Calculated properties

[DFT-HSE06] CoPd2Al3 (No. 123) (remark: doubtful: it relaxed to a cell whose proportions differ from the given one's by over 8%): calculated bandgap = 0.00 eV
[DFT-PBEsol] Zn4OTe3 (P-43m), +3% biaxial strain in the (001) plane, other dimensions held: calculated bandgap = 0.00 eV
[DFT (LDA)] zinc-blende magnesium selenide, +2.4% biaxial strain in the (111) plane: calculated bandgap = 2.11 eV; vs experiment: unstrained MgSe (zinc blende, F-43m): band gap = 4.05 eV (300 K)
[DFT-PBEsol] K2AgI2Br (No. 71): calculated bandgap = 2.08 eV
[DFT-HSE06] AuIn5S4Se4 (No. 111), on the lattice of AgIn5S4Se4: calculated bandgap = 0.91 eV
[BLYP] Zn2VN3 (Cmc21): calculated bandgap = 1.28 eV; vs experiment: Zn2VN3 (alloy, P63mc): band gap = 2.15 eV (film, optical transmittance edge)
[DFT-r2SCAN] NbRu2In (No. 166), on the lattice of CrRu2In: calculated bandgap = 0.00 eV
[DFT-HSE06] ordered Mg0.8Zn0.2O (No. 166), +0.8% biaxial strain in the (0001) plane: calculated bandgap = 5.23 eV
[vdW-DF-C09] InGaN2 (P3m1), at 1.5 GPa: calculated bandgap = 0.28 eV; vs experiment: In0.5Ga0.5N (alloy, wurtzite, P63mc): band gap = 1.75 eV (film, 295 K, optical absorption)
[HISS+SOC] Hg3S2Se (No. 5): calculated bandgap = 1.89 eV
[DFT-r2SCAN] MgZn4Se5 (I-4m2): calculated bandgap = 2.08 eV
[DFT (LDA)] KNaTeBr6 (P312), +1% uniaxial strain along [11-20], other dimensions held: calculated bandgap = 2.42 eV
[HISS] ordered In0.75Ga0.25Se (No. 160), -1.5% biaxial strain in the (0001) plane: calculated bandgap = 1.79 eV
[HSE03] Pb3ZnSTe2Se (No. 6), -2.4% uniaxial strain along [001]: calculated bandgap = 1.06 eV
[DFT-HSE06] CsRbLi2Br2Cl2 (No. 38): calculated bandgap = 5.60 eV
[DFT-r2SCAN] Rb2PdHg2Cl8 (No. 12), +2.25% shear strain between [010] and [001]: calculated bandgap = 2.02 eV
[DFT-HSE06] CaAuF5 (No. 2), -0.5% biaxial strain in the (001) plane: calculated bandgap = 4.56 eV
[DFT-HSE06] NbTiSi2 (Pmn21): calculated bandgap = 0.00 eV
[DFT-HSE06] HfInN2 (No. 123): calculated bandgap = 0.00 eV
[DSH] lanthanum(III) selenide (No. 70): calculated bandgap = 3.11 eV; vs experiment: La2Se3 (I-43d): band gap = 2.3 eV
[DFT-r2SCAN] Mg4ZnS4Te (Imm2): calculated bandgap = 1.90 eV
[AM05] BaCa3CdTe5 (Cm): calculated bandgap = 1.36 eV
[r²SCANh] magnesium silicon nitride (No. 160): calculated bandgap = 2.86 eV; vs experiment: MgSiN2 (wurtzite-type superstructure, orthorhombic, Pna21): band gap = 5.6 eV (powder, X-ray absorption and emission spectroscopy)
[DFT-HSE06] Sc2ZrAg3 (P4/mmm): calculated bandgap = 0.00 eV